Simulation summary

crystal  space group  case  method  remark  result  measured
Cs4Li4SeTe3  I4mm  -  r2SCAN+D3(BJ)  doubtful: it includes the strain energy of another functional's geometry  formation energy from the elements -1.30 eV atom⁻¹  -
ZrTaRu2  P4/mmm  -  HISS  -  volume per atom 16.3 Å³/atom  -
AlInO8Os2  P-1  -  r2SCAN meta-GGA  doubtful  formation energy from the elements -1.67 eV atom⁻¹  -
Fe2MnPd3  P4/mmm  on the lattice of MnFe2Co3  PBEsol+DMFT  -  largest persistent d-electron local moment in the paramagnet 3.518 μ_B; largest equal-time local magnetic moment of any d shell 3.669 μ_B  -
C49 hafnium disilicide  -  +1% biaxial strain in the (010) plane  DFT (PBEsol)  -  density of states within about 0.2 eV of the Fermi energy 0.243 states/eV per atom; strain energy 3.001 meV/atom; average in-plane stress (tensile positive) 2.966 GPa  -
CN3Nb2Ta2  Pmm2  -  DFT (PBEsol)  -  volume per atom 10.8 Å³/atom  -
ordered Ta2Si0.25Ge0.75  P422  -  MACE-MPA-0 (machine-learned potential)  without LO-TO splitting  top zone-centre optical mode 348 1/cm  -
BeHg3S4  I-42m  -  GW (G₀W₀@r2SCAN)  -  calculated energy band gap 1.31 eV  -
Cl5Fr2NbSe  I4mm  -  PET-MAD-S 1.6 (machine-learned potential)  -  formation energy from the elements -1.84 eV atom⁻¹  -
Sr4PtAu  P4/mmm  -  HISS  -  density of states within about 0.2 eV of the Fermi energy 0.409 states/eV per atom  -
AuGa  I41/amd  -  MS2  doubtful: it includes the strain energy of another functional's geometry  formation energy from the elements -0.12 eV atom⁻¹  -
CaO3Zn2  P31m  -  CAM-B3LYP  -  calculated energy band gap 6.22 eV  -
Ge2Ru2SrY  P4mm  on the lattice of SrCaRu2Ge2  DFT (PBEsol)  -  ρλ along the c-axis 21.43 10⁻¹⁶ Ω m²  -
MoTa2  P4/mmm  -  PBEsol+DMFT  -  largest persistent d-electron local moment in the paramagnet 0.097 μ_B; largest equal-time local magnetic moment of any d shell 1.723 μ_B; effective mass enhancement 1.037  -
Na2Li2PtO4  C2/m  -  DFT (PBEsol)  -  volume per atom 11.2 Å³/atom  -
RuB2-type osmium diboride  -  at 6 GPa  HSE06 hybrid DFT  -  volume per atom 8.9 Å³/atom  OsB2 (Pmmn) at ambient pressure: volume = 9.14 Å³/atom (diffraction)
CuIr2Zn  P4mm  +0.75% uniaxial strain along [100]  r2SCAN meta-GGA  without LO-TO splitting  top zone-centre optical mode 224 1/cm  -
Li2PtSc  P4/mmm  at 10 GPa  r2SCAN meta-GGA  -  volume per atom 14.9 Å³/atom  -
fluorite-type PtAl2  Fm-3m  -1.2% uniaxial strain along [111]  HSE06 hybrid DFT  -  volume per atom 17.1 Å³/atom  unstrained PtAl2 (Fm-3m): volume = 17.20 Å³/atom (diffraction)
AgMg2Pt  Fm-3m  -  vdW-DF3-opt1  -  density of states within about 0.2 eV of the Fermi energy 0.315 states/eV per atom; mean Fermi speed 10.49 10⁵ m/s  -
IrO5W  I4mm  -  DFT (PBEsol)  -  degree of spin polarisation around EF -42.07 %  -
AgAl2O3I  Cm  -  HSE06 hybrid DFT  doubtful  calculated direct gap Eg,dir 0.329 eV  -
Ca2OSc6  Fm-3m  -  DFT (PBEsol)  -  bulk modulus 42 GPa  -
RaCd2Sb2  P-3m1  at 4 GPa  HISS+SOC  -  calculated direct gap Eg,dir 0.747 eV  -
IrB2 (iridium diboride)  Pmmn  -  DFT (PBEsol)  -  formation energy from the elements -0.12 eV atom⁻¹  -
Zr4GaN2S  P-6m2  -  DFT (PBEsol)  -  formation energy from the elements -1.55 eV atom⁻¹  -
AlGa3InN5  R3m  +0.8% biaxial strain in the (0001) plane  HSE06 hybrid DFT  -  relative change in the (0001) interplanar spacing -0.357 %  -
GeO8Zr3  I-42m  +2% biaxial strain in the (110) plane, other dimensions held  r2SCAN+D3(BJ)-ATM  -  direction-averaged optical dielectric constant 4.802; zero-frequency electronic refractive index (directional average) 2.191  -
MgSSeZn  Cc  -  PET-OMAD-S (machine-learned potential)  -  volume per atom 22.5 Å³/atom  -
Fr2Li2Hg2Te3Se  C2  -  DFT (PBEsol)  -  formation energy from the elements -0.79 eV atom⁻¹  -
Cu3Ta  P4/mmm  -  r2SCAN meta-GGA  -  ρλ figure of merit for basal-plane transport 6.570 10⁻¹⁶ Ω m²; ρλ along the c-axis 11.94 10⁻¹⁶ Ω m²  -
BaKAuF6  C2  -  HSE06 hybrid DFT  -  formation energy from the elements -2.40 eV atom⁻¹  -